First-principles data

| crystal | space group | case | theory | result | experimental value |
|---|---|---|---|---|---|
| monoclinic Ru3Ni3ScP4 | #6 | - | DFT-PBEsol | density ρ 7.74 g/cc; density of states at the Fermi energy 0.59 per eV per atom | - |
| monoclinic IrCoK2S4 | #10 | - | DFT-HSE06 | theoretical bandgap 1.77 eV | - |
| orthorhombic Ni2SrRaSi2 | #54 | - | DFT-r2SCAN | density ρ 5.68 g/cc; energy relative to competing phases 12 meV per atom; cohesive energy 4.13 eV atom⁻¹; density of states at the Fermi energy 0.71 per eV per atom | - |
| GaIn3Sb4 (strain: −1.2%) | - | - | VASP (HSE06, coarse mesh) | log10 of the direct hhe Auger coefficient -26.29 cm⁶/s; lowest indirect valley (X or L) energy above the direct valley 0.217 eV | - |
| monoclinic Sn3NbTi2Hf2 | #12 | - | DFT (LDA) | net spin moment 0.00 μ_B/atom | - |
| ThSi2 | P6/mmm | (10-10) surface | r²SCAN+rVV10 | E_surf 1.19 J m⁻² | - |
| alpha-WSi2 | - | - | DFT-r2SCAN | V/N 13.4 Å³/atom | volume 13.48 Å³/atom (diffraction) |
| rhombohedral KIO3 | - | - | DFT-r2SCAN | net spin moment 0.00 μ_B/atom | - |
| In2O3: In2O3 with 2 Ga, 1 O and 1 Si added, and 3 In removed, in charge state −1, structure c740c6 | - | - | DFT-r2SCAN | E_rel (start = 0) -0.45 eV | - |
| luzonite Ga0.75Al0.25As | - | - | DFT-HSE06 | theoretical bandgap 1.74 eV | Ga0.75Al0.25As (alloy, F-43m): band gap 1.81 eV (film, 300 K, direct, reflectivity) |
| tetragonal FeBaO4 | #141 | - | r²SCAN+U | heat of formation -1.64 eV atom⁻¹ | - |
| cubic Ir4Ba3Sb4 | #217 | - | DFT-PBEsol | net spin moment 0.00 μ_B/atom | - |